{"formula": "orthorhombic Pt₃ZnS₄O₂", "sg": "No. 38", "xc": "DFT (r2SCAN)", "density of states N(E) averaged over approximately EF ± 0.4 eV [states/eV per atom]": 0.125}
{"formula": "tetragonal CaLi₂", "sg": "No. 141", "xc": "SevenNet-0 (machine-learned potential)", "V/N [Å³/atom]": 28, "lab value": "CaLi2 (Fd-3m): volume 28.94 Å³/atom (diffraction)"}
{"formula": "tetragonal Na₃AsSe₄", "sg": "No. 114", "xc": "HSE06@PBE", "computed band-gap energy [eV]": 1.3}
{"formula": "Ge", "case": "neutral Cuᵢ, 32-atom supercell, referenced to the pure elements", "xc": "DFT (LDA)", "remark": "doubtful: it includes the strain energy of another functional's geometry", "defect formation energy [eV]": 1.5}